Within r2SCAN+rVV10, Ge4Se3Te (Pm) is found to have a calculated Eg (direct) of 0.995 eV. Within mBJ, YAlN2 (R-3m, no. 166) is found to have a harmonic mean of the directional hole effective masses of 0.540 m0. BaSrHf2O6 (Fm-3m) was studied in GGA-PBE, where its calculated Eg (direct) equals 3.632 eV. Within WC, YAl3 (Fm-3m) (remark: doubtful) is found to have an average band velocity magnitude at EF of 7.336 10⁵ m/s. Within MACE-MPA-0 (machine-learned potential), CdHgZnSe3 (Imm2, no. 44) (uniaxial strain ∥ [100]: -2.25%) is found to have an average volume per atom of 27.9 Å3/atom. Within PET-OMat-S (machine-learned potential), Ru6GeSi (R-3m, no. 166) is found to have a formation energy from the elements of 0.08 eV/atom. AlInPAs (R3m, no. 160) (+1.6% biaxial strain in (11-20), no Poisson relaxation) was studied in r²SCAN (remark: doubtful: it includes the strain energy of another functional's geometry), where its ΔE vs. the undeformed cell equals 15.21 meV per atom. GaB2N2P (P3m1, no. 156) (at a pressure of 10 GPa) was studied in DFT-LDA, where its relative change in volume ΔV/V0 equals -4.280 %. Within GGA-PBEsol, ecandrewsite (zinc metatitanate) (-2.4% biaxial strain parallel to (11-20)) is found to have a c lattice constant of 13.50 angstrom, a volumetric mass density of 5.378 g/cm3, a mean nearest-neighbour distance of 1.887 angstrom, a shortest Ti nearest-neighbour distance of 1.852 angstrom, a longest Ti bond length in the first coordination shell of 2.072 angstrom and a (11-20) out-of-plane strain of 2.134 %. Experimentally, unstrained ZnTiO3 (R-3) has a density of 5.12 g/cm³ (298 K). Experimentally, unstrained ZnTiO3 (ecandrewsite (ilmenite type), R-3) has a = 5.077, c = 13.92 Å (powder). Within GGA-PBE, BaPbSn2O6 (P4/mmm) (+1.6% biaxial strain in the (001) plane, other dimensions held) (remark: doubtful) is found to have a harmonic mean of the directional hole effective masses of 1.341 m0 and a ΔE vs. the undeformed cell of 6.758 meV per atom. Within mBJ, LiCrO2 (C2/m) (remark: doubtful) is found to have an electron band mass of 2.08 m0. SnSi7 (P-43m, no. 215) (-0.5% biaxial strain parallel to (001)) was studied in HSE, where its calculated Eg (direct) equals 0.739 eV. Within GGA-PBEsol, YSc2N3 (P-3m1, no. 164) is found to have a bulk modulus K of 194 GPa. Nb4C3Si MAX phase was studied in SevenNet-0 (machine-learned potential), where its average volume per atom equals 12.8 Å3/atom. Within rev-vdW-DF2, Sn3GeO4 (Cm, no. 8) is found to have an a-axis length of 5.375 angstrom, a b of 5.369 angstrom, a c lattice constant of 9.460 angstrom, a volumetric mass density of 5.995 g/cm3, a mean nearest-neighbour distance of 2.147 angstrom and a lattice parameter β (conventional cell) of 90.14 deg. HfZr2TiSi4 (Pm) (-3% biaxial strain in the (001) plane, other dimensions held) was studied in r²SCAN (remark: doubtful: the average over energy may be far from the value at the Fermi level itself, and can even change the other way), where its N(E) within ~0.4 eV of EF equals 0.287 states/eV per atom. W3MoSe8 (Imm2, no. 44) (+1.6% biaxial strain parallel to (010)) was studied in GFN1-xTB (tight binding), where its ΔE vs. the undeformed cell equals 5.626 meV per atom and its mean in-plane stress σ∥ (positive = tensile) equals 2.879 GPa. Within r2SCAN+rVV10, Mo3ReS7Te (P3m1) is found to have a N(E) within ~0.4 eV of EF of 0.190 states/eV per atom. Within MACE-MPA-0 (machine-learned potential), CdHg2Te3 (C222, no. 21) is found to have a wavenumber of the lowest-lying optical phonon at the Brillouin zone centre (negative if imaginary) of 24.07 cm^-1. In4TeSeS2 (R3m) (+3.38% shear strain between [1-100] and [0001]) was studied in PBE+D3(BJ), where its calculated Eg (direct) equals 0.241 eV. In2PAs (P-4m2, no. 115) was studied in DFT-LDA (remark: doubtful: the gap is so narrow that the bands may be crossed or inverted), where its calculated energy gap equals 0.13 eV. Within MACE-MPA-0 (machine-learned potential), zirconium silicon selenide (P4/nmm, no. 129) is found to have an average volume per atom of 18.6 Å3/atom. Experiment gives ZrSiSe (P4/nmm) a volume of 18.30 Å³/atom (diffraction). SnGeSi14 (P-42m, no. 111) was studied in PET-MAD-S 1.6 (machine-learned potential), where its formation energy from the elements equals 0.04 eV/atom. monoclinic BaBiO3 (C2/m) (+6.75% shear strain between [010] and [001]) was studied in GGA-PBEsol (remark: doubtful: the gap is so narrow that the bands may be crossed or inverted), where its calculated energy gap equals 0.03 eV. Within CHGNet 0.3.0 (machine-learned potential), a nanosheet of gallium(II) sulfide (in-plane εxx = εyy = -3%) is found to have a ΔE vs. the undeformed cell of 12.11 meV per atom and an average in-plane stress (tensile positive) of -2.655 N/m. Fe2PtNi9 (P4/mmm) was studied in GGA-PBEsol (remark: doubtful: it includes the strain energy of another functional's geometry), where its formation energy from the elements equals -0.06 eV/atom. Within GGA-PBE, MgGePSb (R3m) is found to have an average volume per atom of 27.5 Å3/atom. Within WC, CoFe (Pm-3m, no. 221) (uniaxial strain ∥ [111]: -1%) is found to have a N(E) within ~0.2 eV of EF of 0.751 states/eV per atom, a spin polarization ratio near the Fermi energy of -63.99 % and a max. atomic spin moment ms of 2.701 μ_B. In the lab, unstrained CoFe (Pm-3m) shows an ordered moment of 2.9 μB (for Fe). Within GGA-PBE, YAl2N3 (P-3m1, no. 164) (fixed YSc2N3 cell) is found to have a calculated Eg (direct) of 1.535 eV. Within GGA-PBEsol, Ti4RhAl7 (Pmmm) is found to have an average volume per atom of 15.4 Å3/atom. Within GGA-PBE, kieserite-type MgH2SeO5 (C2/c, no. 15) (uniaxial strain ∥ [010]: +3%) is found to have a longest Se bond length in the first coordination shell of 1.686 angstrom and an average Poisson strain of -0.887 %. Within GGA-PBEsol, PtNi3Si4 (Pm) (+1.5% biaxial strain in the (001) plane) is found to have an a-axis length of 5.309 angstrom, a b of 3.459 angstrom, a c lattice constant of 5.601 angstrom, a volumetric mass density of 7.806 g/cm3, a mean nearest-neighbour distance of 2.310 angstrom and a shortest Ni nearest-neighbour distance of 2.253 angstrom.